When the cubic LiI(110)/tetragonal CuGaS$_{2}$(110) interface is calculated with r2SCAN+rVV10 with HSE06 band edges, the VBO (LiI relative to CuGaS$_{2}$) is -1.29 eV and the CBO (LiI relative to CuGaS$_{2}$) is 1.49 eV.
We ran r²SCAN on Mo in contact with Ga$_{2}$AsSb(110) and found that its interface energy E$_{int}$ is 1.33 J/m2.
When Fm-3m Cu(100) on P63/mmc AgAlO2(10-10) is calculated with r2SCAN+rVV10, the shortest nearest-neighbour distance across the interface is 1.91 Å and the interfacial dipole shift is -0.241 eV.
We ran r2SCAN+rVV10 with HSE06 band edges on a Co(0001) contact to ML InSe (remark: this method failed a lab check: a barrier's change between two contacts, against spectra) and found that its n-SBH is 0.289 eV and its p-SBH is 2.12 eV.
We ran r2SCAN with HSE06 band edges on K on Ga2AsSb(001) (remark: this method failed a lab check: a barrier's change between two contacts on one III–V crystal; this method failed a lab check: a barrier's change between two nitrides or other such compounds on Si or Ge) and found that its n-SBH is -0.210 eV and its p-SBH is 0.621 eV.
When rhombohedral MgCN$_{2}$(01$\bar{1}$2) with a cubic V$_{3}$Sn(100) overlayer is calculated with r2SCAN+rVV10, the shortest nearest-neighbour distance across the interface is 2.08 Å and the interfacial dipole shift is 0.746 eV.
When the junction between Ge$_{1-x}$Sn$_{x}$ (x = 0.03125) and In$_{x}$Ga$_{1-x}$As (x = 0.0625) grown on GaAs(110) is calculated with HSE06 + SOC, the VBO (Ge$_{0.96875}$Sn$_{0.03125}$ relative to In$_{0.0625}$Ga$_{0.9375}$As) is 0.610 eV, the computed bandgap of Ge$_{0.96875}$Sn$_{0.03125}$ is 0.579 eV and the computed bandgap of In$_{0.0625}$Ga$_{0.9375}$As is 1.20 eV.
We ran r2SCAN+rVV10 with HSE06 band edges on the tetragonal RbAgO(100)/rhombohedral CaSnO$_{3}$(0001) interface and found that its VBO (RbAgO relative to CaSnO$_{3}$) is 1.49 eV and its CBO (RbAgO relative to CaSnO$_{3}$) is -0.432 eV.
We ran r2SCAN+rVV10 on cubic Pt(111) with a cubic Al(111) overlayer, coincidence cell 2 and found that its ideal work of separation is 4.64 J/m2, its shortest nearest-neighbour distance across the interface is 2.36 Å and its work function difference (Al minus Pt) is -1.79 eV.
When rhombohedral RbErO$_{2}$(0001) with an orthorhombic Na$_{2}$PtO$_{2}$(011) overlayer is calculated with r2SCAN+rVV10, the ideal work of separation is 0.411 J/m2, the shortest nearest-neighbour distance across the interface is 2.87 Å and the interfacial dipole shift is 0.234 eV.
We ran r2SCAN+rVV10 with HSE06 band edges on the hexagonal WSe$_{2}$(0001)/rhombohedral B$_{6}$P(0001) interface and found that its VBO (WSe$_{2}$ relative to B$_{6}$P) is 1.40 eV and its CBO (WSe$_{2}$ relative to B$_{6}$P) is -0.389 eV.
When orthorhombic BaI$_{2}$(100) with a hexagonal WC(10$\bar{1}$0) overlayer is calculated with r2SCAN+rVV10 (remark: this method failed a lab check: work of separation), the ideal work of separation is 0.328 J/m2.
We ran r²SCAN on PbSb2O6-type SrSb$_{2}$O$_{6}$ and found that its cell volume per atom is 14.5 Å³ per atom. Measurements on it find a volume of 14.35 Å³/atom (294 K, diffraction).
When trigonal Pr$_{2}$O$_{2}$Se(01$\bar{1}$1) with an orthorhombic AlInN$_{2}$(100) [wurtzite (11-20)] overlayer is calculated with r2SCAN+rVV10, the ideal work of separation is 1.54 J/m2, the shortest nearest-neighbour distance across the interface is 1.78 Å and the interfacial dipole shift is 0.741 eV.
We ran r2SCAN+rVV10 with HSE06 band edges on LaAlO$_{3}$(11$\bar{2}$0) with a K(110) overlayer and found that its n-SBH is 0.518 eV.
When Fm-3m NaCl(100) on F-43m DyNiSb(100) is calculated with r2SCAN+rVV10, the ideal work of separation is 0.454 J/m2, the shortest nearest-neighbour distance across the interface is 2.36 Å and the interfacial dipole shift is -1.38 eV.
We ran r2SCAN+rVV10 with HSE06 band edges on F-43m CdS(110) on I-43m Li3NbO4(110) and found that its VBO (CdS relative to Li$_{3}$NbO$_{4}$) is 1.41 eV and its CBO (CdS relative to Li$_{3}$NbO$_{4}$) is -1.96 eV.
We ran r2SCAN+rVV10 on SiO$_{2}$(001) (I$\bar{4}$2d) with a tetragonal NaMgAs(001) overlayer and found that its shortest nearest-neighbour distance across the interface is 2.13 Å.
When an Al$_{3}$Zn gate electrode on a-Al$_{2}$O$_{3}$ is calculated with r²SCAN (remark: a learned potential made the glass), the vacuum WF of the gate electrode with the dielectric removed is 4.12 eV and the unrelaxed work of adhesion is 1.55 J/m2.
When V$_{6}$Ga$_{2}$N (I4/mmm) is calculated with r²SCAN, the incompressibility is 176 GPa.
When Fm-3m K2O(111) on I-42m Ag2ZnSnS4(001) is calculated with r2SCAN+rVV10 with HSE06 band edges, the VBO (K$_{2}$O relative to Ag$_{2}$ZnSnS$_{4}$) is 0.549 eV and the CBO (K$_{2}$O relative to Ag$_{2}$ZnSnS$_{4}$) is 2.44 eV.
When tetragonal MnF$_{2}$(100) with a monoclinic HfZrO$_{4}$(001) [ferroelectric hafnia (100)] overlayer, coincidence cell 2 is calculated with r2SCAN+rVV10, the ideal work of separation is 0.965 J/m2, the shortest nearest-neighbour distance across the interface is 2.06 Å and the interfacial dipole shift is -0.350 eV.
When monoclinic ZrMo$_{2}$O$_{8}$(001) with a tetragonal TiAl(110) overlayer is calculated with r2SCAN+rVV10 (remark: this method failed a lab check: work of separation), the ideal work of separation is 2.58 J/m2.
We ran a dielectric-dependent hybrid + SOC on the junction between β-AlIn$_{x}$Ga$_{1-x}$O$_{3}$ (x = 0.5) and β-(Al$_{x}$Ga$_{1-x}$)$_{2}$O$_{3}$ (x = 0.125) grown on β-In$_{0.25}$Ga$_{1.75}$O$_{3}$(010) (remark: this method failed a lab check: barrier for holes) and found that its VBO (β-AlIn$_{0.5}$Ga$_{0.5}$O$_{3}$ relative to β-Al$_{0.25}$Ga$_{1.75}$O$_{3}$) is -0.123 eV.
We ran r2SCAN+rVV10 on SnSe(010) (Cmcm) with an orthorhombic TiSi(210) overlayer and found that its shortest nearest-neighbour distance across the interface is 2.68 Å and its interfacial dipole shift is 0.458 eV.
We ran r2SCAN+rVV10 with HSE06 band edges on P4/mmm Sr2Nb5O9(001) on Pbam PbZrO3(001) (remark: this method failed a lab check: a barrier's change between two metals on one substrate) and found that its n-SBH is -0.164 eV and its p-SBH is 3.70 eV.
When an Ag(111) contact to ML WSSe (Se side down) is calculated with r2SCAN+rVV10 with HSE06 band edges (remark: this method failed a lab check: a barrier's change between two contacts, against spectra), the n-SBH is 0.720 eV and the p-SBH is 1.21 eV.
We ran r2SCAN+rVV10 on rhombohedral CuAlO$_{2}$(01$\bar{1}$2) with a trigonal SrMg$_{2}$Sb$_{2}$(0001) overlayer and found that its ideal work of separation is 0.713 J/m2, its shortest nearest-neighbour distance across the interface is 2.04 Å and its interfacial dipole shift is 0.206 eV.
We ran HSE06 + SOC on the junction between AlP$_{1-x}$Sb$_{x}$ (x = 0.9375) and InAs grown on InAs(001) and found that its CBO (InAs relative to AlP$_{0.0625}$Sb$_{0.9375}$) is -1.35 eV, its VBO (AlP$_{0.0625}$Sb$_{0.9375}$ relative to InAs) is 0.187 eV, its computed bandgap of AlP$_{0.0625}$Sb$_{0.9375}$ is 1.46 eV and its computed bandgap of InAs is 0.300 eV.
When cubic VH$_{2}$(111) on a trigonal SrGeTeO$_{6}$(0001) substrate is calculated with r2SCAN+rVV10 with HSE06 band edges (remark: this method failed a lab check: a barrier's change between two metals on one substrate), the n-SBH is 3.85 eV and the p-SBH is 1.40 eV.
We ran r2SCAN+rVV10 with HSE06 band edges on cubic Pt(100) on a cubic MgTe$_{2}$(100) substrate (remark: this method failed a lab check: a barrier's change between two metals on one substrate) and found that its n-SBH is 1.41 eV and its p-SBH is 0.328 eV.
When the cubic TlBr(110)/orthorhombic Si$_{2}$N$_{2}$O(100) interface is calculated with r2SCAN+rVV10 with HSE06 band edges, the VBO (TlBr relative to Si$_{2}$N$_{2}$O) is 1.12 eV and the CBO (TlBr relative to Si$_{2}$N$_{2}$O) is -3.68 eV.